Calculated properties

PET-OMat-S+D3(BJ) (machine-learned potential) run on SBr (Aea2), at 2 GPa finished: volume per atom = 25 Å3/atom [experimental value: SBr (Aea2) at ambient pressure: volume = 30.02 Å³/atom (diffraction)]
HSEsol run on Al4GaP3Se3 (Pmm2) finished: volume per atom = 22 Å3/atom